Compound; Symmetry; System; Functional; Remark; Result; experiment
rhombohedral Tl3SbS3; R3m, #160; -; r2SCAN; without LO-TO splitting; highest phonon wavenumber at q = 0 (without LO–TO splitting) 323 cm-1; highest zone-centre phonon 326 cm⁻¹ (powder, 77 K, infrared absorption)
monoclinic TiSiP2; Pm, #6; -; BEEF-vdW; -; volume per atom 15.1 Å³/atom; -
CaCu2Si; R-3m; -; r2SCAN; -; volume per atom 17.9 Å³/atom; -
Ta3IrNi2; P4/mmm; -; r2SCAN; -; theoretical E_gap 0.00 eV; -
rhombohedral CsNa2InCl6; R3, #146; -; PET-OMat-S (machine-learned potential); -; "shear modulus (VRH average) 5.25 GPa; Young's modulus (Voigt–Reuss–Hill average) 14.04 GPa; elastic stiffness coefficient c11 22.49 GPa; elastic stiffness coefficient c12 10.52 GPa; elastic stiffness coefficient c13 9.28 GPa; elastic stiffness coefficient c33 25.66 GPa"; -
tetragonal CuIn3P2Te2; P-4m2, #115; -; PBEsol; -; formation energy from the elements -0.20 eV atom⁻¹; -
RbScTe2; P63/mmc; -; PBEsol; doubtful; static relative permittivity 16.2; -
hexagonal Ta4SnC2P; P-6m2, #187; -; MACE-MPA-0 (machine-learned potential); -; volume per atom 14.5 Å³/atom; -
RbSrH2F; P4/mmm; on the lattice of RbCaH2F; HSE06; -; theoretical minimum direct energy gap 3.476 eV; -
orthorhombic ordered W0.8Mo0.2C; Amm2, #38; -; r2SCAN; -; "λe-ph 0.162; electron mean free path (EMFP) at 300 K 23.28 nm"; -
tetragonal BeCdGe2As4; I-4, #82; fixed BeCdSi2As4 cell; LDA; -; theoretical minimum direct energy gap 0.604 eV; -
ilmenite-type ZnGeO3; R-3, #148; -; LDA (VWN); -; theoretical minimum direct energy gap 2.632 eV; -